{"compound": "ordered Ta0.375Nb0.625N", "space_group": "Imm2", "system": "+2.4% uniaxial strain along [001]", "method": "DFT (PBE)", "longest Nb bond length in the first coordination shell [Å]": 2.262, "mean transverse strain ε_trans [%]": -0.561}
{"compound": "PtCu5Al2", "space_group": "R-3m", "method": "r2SCAN meta-GGA", "electronic DOS in a window of about ±0.2 eV centered on the Fermi energy [states/eV per atom]": 0.244}
{"compound": "yttrium scandium indium nitride (YScIn2N4)", "space_group": "Cm", "system": "+3% shear strain between [001] and [010]", "method": "r2SCAN meta-GGA", "remark": "doubtful", "hole effective mass m_h* harmonically averaged over directions [m_0]": 0.575}
{"compound": "hexagonal diamond Sn", "space_group": "P63/mmc", "method": "r2SCAN meta-GGA", "remark": "without LO-TO splitting", "ω_max(Γ) [cm-1]": 195, "experiment": "Sn (beta-Sn, body-centred tetragonal, I41/amd): highest zone-centre phonon 125.1 cm⁻¹ (300 K, Raman scattering)"}
{"compound": "titanium palladium nickel silicide (TiPdNi2Si8)", "space_group": "Cmmm", "method": "DFT (PBE)", "calculated bandgap [eV]": 0.00}
{"compound": "boron nitride", "space_group": "P-6m2", "system": "+3% biaxial strain in the (0001) plane", "method": "vdW-DF", "mean atomic volume [Å³ per atom]": 10.2, "experiment": "unstrained BN (F-43m): volume 5.91 Å³/atom (diffraction)"}
{"compound": "ordered LiCd0.5Zn0.5P", "space_group": "R3m", "system": "-3% uniaxial strain along [1-100]", "method": "DFT (PBE)", "mean atomic volume [Å³ per atom]": 17.2}
{"compound": "rhodium tantalum oxide (RhTaO4)", "space_group": "I41md", "method": "HSE06@PBE", "calculated bandgap [eV]": 2.66}
{"compound": "Pb3HfZr2S9", "space_group": "Cmmm", "method": "DFT (PBE)", "remark": "doubtful: it includes the strain energy of another functional's geometry", "ΔE_f [eV atom⁻¹]": -1.01}
{"compound": "barium tantalum oxide (BaTaO3)", "space_group": "Pm-3m", "method": "DFT (PBE)", "Poisson's ratio (Hill)": 0.277, "longitudinal sound speed in the polycrystalline material [km/s]": 5.917, "polycrystalline shear wave velocity [km/s]": 3.284, "Debye characteristic temperature from elastic data [K]": 451.0}
{"compound": "mercury zinc telluride (Hg2ZnTe3)", "space_group": "C2", "system": "+0.5% uniaxial strain along [001]", "method": "DFT (PBEsol)", "lattice parameter a [Å]": 7.438, "b lattice parameter [Å]": 4.562, "c-axis length [Å]": 10.10, "density ρ [g/cm3]": 8.239, "nearest-neighbor distance averaged over all atoms [Å]": 2.687, "shortest Hg–X distance (X in the first shell) [Å]": 2.730}
{"compound": "ordered VTa0.5Nb0.5O4", "space_group": "C2/m", "system": "-3% uniaxial strain along [100]", "method": "DFT (PBE)", "net magnetic moment μ [Bohr magnetons per atom]": 0.33}
{"compound": "WC-type MoN", "space_group": "P-6m2", "method": "DFT (PBE)", "softest optical mode frequency at q = 0 (negative if unstable) [cm-1]": 475.8}
{"compound": "Cr2WHfN4", "space_group": "P3m1", "method": "MACE-MPA-0 (machine-learned potential)", "elastic tensor component C44 [GPa]": 92.74, "Poisson's ratio (Hill)": 0.318, "longitudinal sound speed in the polycrystalline material [km/s]": 6.046, "polycrystalline shear wave velocity [km/s]": 3.126, "Debye characteristic temperature from elastic data [K]": 487.6}
{"compound": "silver bismuth niobium oxide (Ag2BiNbO6)", "space_group": "R-3", "method": "DFT (PBE)", "ΔE_f [eV atom⁻¹]": -1.16}
{"compound": "HfPt2SSe5", "system": "isolated sheet, -2% uniaxial strain along a shortest lattice vector", "method": "DFT (PBE)", "lattice parameter a [Å]": 3.654, "b lattice parameter [Å]": 18.78, "nearest-neighbor distance averaged over all atoms [Å]": 2.520, "thickness between the outermost atoms [Å]": 3.236, "shortest Hf–X distance (X in the first shell) [Å]": 2.512, "longest Hf bond length in the first coordination shell [Å]": 2.770}
{"compound": "manganese(II) chloride", "system": "isolated sheet, on the lattice of MgCl2", "method": "DFT (PBE)", "hole effective mass m_h* harmonically averaged over directions [m_0]": 1.112, "maximum local spin moment [Bohr magnetons]": 4.457}
{"compound": "ordered Rb0.5Li0.5NbO3", "space_group": "R32", "system": "on the lattice of KLiNb2O6", "method": "HSE06@PBE", "calculated bandgap [eV]": 3.65}
{"compound": "RbO3Br", "space_group": "R3m", "system": "on the lattice of CsO3Br", "method": "DFT (PBE)", "hole effective mass m_h* harmonically averaged over directions [m_0]": 5.096}
{"compound": "lithium niobate", "space_group": "C2/m", "system": "-0.5% biaxial strain in the (001) plane", "method": "HSE06@PBE", "calculated bandgap [eV]": 5.49, "experiment": "unstrained LiNbO3 (R3c): optical gap 3.83 eV (optical absorption)"}
{"compound": "C15 SrIr2", "method": "PET-MAD-S 1.6 (machine-learned potential)", "mean atomic volume [Å³ per atom]": 19.1}
{"compound": "In2GaAlN4", "space_group": "Pm", "system": "+2% uniaxial strain along [001], other dimensions held", "method": "GFN1-xTB (tight binding)", "E_strain [meV per atom]": 2.458, "uniaxial stress (+ tensile, − compressive) [GPa]": 2.584}
{"compound": "magnesium cadmium zinc oxide (MgCdZn4O6)", "space_group": "P2/m", "system": "-1.6% biaxial strain in the (001) plane", "method": "DFT (PBE)", "calculated direct gap E_g,dir [eV]": 1.103}
{"compound": "ordered GaSe0.75S0.25", "space_group": "P3m1", "system": "+2% biaxial strain in the (0001) plane, other dimensions held", "method": "HSEsol", "calculated direct gap E_g,dir [eV]": 1.282}
{"compound": "rhombohedral graphite (carbon)", "system": "started as R-3m (form 1)", "method": "rVV10", "elastic tensor component C44 [GPa]": 4.03, "Poisson's ratio (Hill)": 0.209, "experiment": "C (diamond, Fd-3m): Poisson's ratio 0.067"}
{"compound": "CrNiP2", "space_group": "P-3m1", "method": "DFT (PBE)", "electronic DOS in a window of about ±0.2 eV centered on the Fermi energy [states/eV per atom]": 0.512, "Fermi-surface average of v_F [10⁵ m/s]": 2.833}
{"compound": "molybdenum cobalt nickel silicide (Mo2CoNiSi2)", "space_group": "R-3m", "system": "-1.5% uniaxial strain along [11-20]", "method": "DFT (PBEsol)", "electronic DOS in a window of about ±0.2 eV centered on the Fermi energy [states/eV per atom]": 0.690, "E_strain [meV per atom]": 1.478, "uniaxial stress (+ tensile, − compressive) [GPa]": -1.911}
{"compound": "Sr-Hf-Pt-Ga compound SrHfPt2Ga2", "space_group": "Imm2", "system": "at 0.5 GPa", "method": "DFT (PBE)", "lattice parameter a [Å]": 4.023, "b lattice parameter [Å]": 8.411, "c-axis length [Å]": 7.321, "density ρ [g/cm3]": 10.67, "nearest-neighbor distance averaged over all atoms [Å]": 2.699, "average nearest-neighbor distance at the 8-coordinate Hf site [Å]": 2.838}
{"compound": "platinum nickel silicide (PtNi4Si5)", "space_group": "P4/mmm", "method": "DFT (PBEsol)", "density ρ [g/cm3]": 8.097, "nearest-neighbor distance averaged over all atoms [Å]": 2.456, "lattice parameter a [Å]": 2.826, "c-axis length [Å]": 14.65, "mean distance between the Si site and its first-shell neighbors [Å]": 2.549}
{"compound": "olivine lithium iron arsenate", "method": "rev-vdW-DF2", "remark": "doubtful: it includes the strain energy of another functional's geometry", "ΔE_f [eV atom⁻¹]": -1.51}
{"compound": "Bi2S3", "space_group": "R-3m", "method": "PBE+D3(BJ)", "mean atomic volume [Å³ per atom]": 25.5, "experiment": "Bi2S3 (Pnma): volume 24.91 Å³/atom (diffraction)"}
{"compound": "calcium iridate", "space_group": "Cmcm", "system": "at 8 GPa", "method": "DFT (PBE)", "mean atomic volume [Å³ per atom]": 11.1, "experiment": "CaIrO3 (Cmcm) at ambient pressure: volume 11.29 Å³/atom (2 K, diffraction)"}